monoclinic Ni₅Sb (#12) by r²SCAN → volume 11.9 Å³ per atom
monoclinic Na₂GeRuO₆ (#15) by r²SCAN → volume 11.9 Å³ per atom
rhombohedral TiScN₂ (#166) by r²SCAN → density 4.87 g/cm³, energy above competing phases -4 meV/atom, cohesive energy 6.64 eV/atom
rock-salt SnS, compare: structure by GGA-PBEsol → volume in PBEsol 23.67 Å³ per atom, formation energy in PBEsol -0.445 eV per atom [lab value: volume = 24.39 Å³/atom (diffraction); SnS (Pnma): formation enthalpy = -100 kJ/mol (298 K)]
orthorhombic Mo₂N (#58) by GGA-PBE → energy of formation -0.27 eV per atom [lab value: Mo2N (phase not stated): formation enthalpy = -19.5 kcal/mol (298 K)]
LiFe3Cr2O8 (Imm2) by r2SCAN+U → volume 10.4 Å³ per atom
monoclinic In₃TlS₅ (#12) by GGA-PBE → energy of formation -0.55 eV per atom
orthorhombic VCuK₂S₄ (#70) by r²SCAN → volume 24.9 Å³ per atom